Compound & Space group & System & Functional & Remark & Result & experimental value \\
\hline
tetragonal CsAuCl$_{3}$ perovskite & - & - & HSE06, corrected for spin-orbit coupling & - & computed band gap 1.80 eV & - \\
C15 ZrMo2 & Fd-3m & - & revPBE & - & lattice constant a 7.641 Å & a = 7.548 Å (diffraction) \\
chalcopyrite CuGaS$_{2}$ & - & - & DFT-r2SCAN & - & elastic constant C33 120 GPa; elastic constant C44 54.4 GPa; elastic constant C66 54.8 GPa & - \\
Ca$_{2}$MgSi$_{2}$O$_{7}$ & P$\bar{4}$2$_{1}$m, #113 & - & r2SCAN0 & - & bulk modulus 101 GPa & bulk modulus = 93.5 GPa (powder, synchrotron X-ray diffraction) \\
CsCl-type TlI & Pm-3m & - & vdW-DF2 & - & formation energy -0.74 eV per atom & TlI (Cmcm): formation enthalpy = -123.9 kJ/mol (298 K) \\
tetradymite-type Sb$_{2}$Te$_{2}$Se & - & - & PBE0 & - & volume 32.2 Å³ per atom & volume = 30.32 Å³/atom (302 K, diffraction) \\
AlB2-type CrB$_{2}$ & - & - & DFT-PBE & - & elastic constant C33 442 GPa; elastic constant C44 150 GPa; elastic constant C66 236 GPa & C33 = 343.3 GPa (single crystal, 300 K, rectangular parallelepiped resonance), C44 = 143.1 GPa (single crystal, 300 K, rectangular parallelepiped resonance), C66 = 233.2 GPa (single crystal, 300 K, rectangular parallelepiped resonance) \\
chiolite Na$_{5}$Al$_{3}$F$_{14}$ & - & - & rev-vdW-DF2 & - & formation energy -3.36 eV per atom & formation enthalpy = -7580 kJ/mol (298 K, thermochemical tables) \\
Ba$_{2}$TiGe$_{2}$O$_{8}$ & Cmm2, #35 & - & DFT-PBEsol & - & volume 15.7 Å³ per atom & volume = 15.61 Å³/atom (diffraction) \\
yttrium gallium garnet (Y$_{3}$Ga$_{5}$O$_{12}$) & - & - & r2SCAN0 & - & electronic permittivity 3.50 & electronic permittivity = 3.72 (garnet) \\
MnSO$_{4}$ & Cmcm, #63 & - & DFT-PBE & - & volume 12.6 Å³ per atom & volume = 12.09 Å³/atom (diffraction) \\
Ba$_{2}$BiFeS$_{5}$ & Pnma, #62 & - & r2SCAN0 & - & Debye temperature 225 K & - \\
Ag$_{2}$Nb(S$_{2}$)(P$_{2}$S$_{6}$) & Pnma, #62 & - & rVV10 & - & lattice constant a 12.225 Å; lattice constant b 26.992 Å; lattice constant c 6.857 Å & a = 12.219, b = 26.372, c = 6.752 Å (diffraction, on the paper's own axes) \\
siderite (FeCO3) & R-3c & - & r2SCAN, Reuss's bound, as under hydrostatic pressure & - & bulk modulus 116 GPa & bulk modulus = 117 GPa \\
schreibersite (Fe$_{3}$P) & - & - & revPBE+D3 & - & spin moment of Fe 2.12 μB & ordered moment = 2.12 μB (for Fe, neutron diffraction) \\
layered perovskite Sr2RuO4 & I4/mmm & - & BEEF-vdW & - & elastic constant C33 212 GPa; elastic constant C44 60.1 GPa; elastic constant C66 54.9 GPa & C33 = 257.2 GPa (tetragonal layered perovskite, single crystal, 4 K, resonant ultrasound spectroscopy), C44 = 69.5 GPa (tetragonal layered perovskite, single crystal, 4 K, resonant ultrasound spectroscopy), C66 = 65.5 GPa (tetragonal layered perovskite, single crystal, 4 K, resonant ultrasound spectroscopy) \\
beta-Na2S2 & P63/mmc & - & BLYP & - & volume 23.7 Å³ per atom & Na2S2 (R-3m): volume = 26.23 Å³/atom (diffraction) \\
SmBiW2O9 & Pnma & on the r2SCAN structure & B3LYP & 4f levels left out & computed least direct gap 4.90 eV & - \\
KInS$_{2}$ & C2/c, #15 & - & RPBE & - & volume 31.3 Å³ per atom & volume = 27.91 Å³/atom (diffraction) \\
zinc-blende BeTe & - & using the r²SCAN-relaxed structure & r2SCAN0 & - & computed band gap 3.55 eV & band gap = 2.8 eV (indirect) \\
Co$_{2}$B & I4/mcm, #140 & - & vdW-DF3-opt2 & - & lattice constant a 4.924 Å; lattice constant c 4.230 Å & a = 5.006, c = 4.212 Å (tetragonal) \\
Pb2(VO)3(SeO3)5 & Pnma & - & revPBE & it relaxed far from the starting structure & formation energy -1.24 eV per atom & - \\
KAsSe2 & Cc & - & LAK & - & formation energy -0.72 eV per atom & - \\
Cs$_{2}$CdGe$_{3}$Se$_{8}$ & P2$_{1}$2$_{1}$2$_{1}$, #19 & - & HSEsol & - & volume 31.7 Å³ per atom & volume = 31.10 Å³/atom (293 K, diffraction) \\
calcite-type CdCO$_{3}$ & - & - & optB88-vdW & - & formation energy -1.49 eV per atom & formation enthalpy = -751 kJ/mol (298 K) \\
pyrite-type MnSe$_{2}$ & Pa$\bar{3}$, #205 & - & SCAN & in its own antiferromagnetic order & magnetic moment 0.00 μB per atom & MnSe2 (P-3m1): saturation moment per atom = 1.3 μB (monolayer, film, approximate, MBE-grown on GaSe-seeded GaAs) \\
tetragonal TlS & I4/mcm, #140 & - & DFT (LDA) & - & formation energy -0.22 eV per atom & formation enthalpy = -52.72 kJ/mol (298 K) \\
NaCeP$_{2}$Se$_{6}$ & P2$_{1}$/c, #14 & - & vdW-DF-cx & - & volume 24.8 Å³ per atom & volume = 25.52 Å³/atom (293 K, diffraction) \\
SiP$_{2}$O$_{7}$ & Pa$\bar{3}$, #205 & - & DFT-PBE & - & volume 11.6 Å³ per atom & SiP2O7 (P21/c): volume = 11.01 Å³/atom (diffraction) \\
Li$_{3}$Al$_{2}$ & R$\bar{3}$m, #166 & - & LAK & - & formation energy -0.18 eV per atom & - \\
berthierite (FeSb$_{2}$S$_{4}$) & - & - & r2SCAN0 & - & Debye temperature 242 K & Debye temperature = 247 K (orthorhombic berthierite, ceramic, calorimetric, heat capacity below 6 K) \\
ZrSe$_{3}$ & P2$_{1}$/m, #11 & - & DFT-r2SCAN & - & volume 25.0 Å³ per atom & volume = 23.89 Å³/atom (diffraction) \\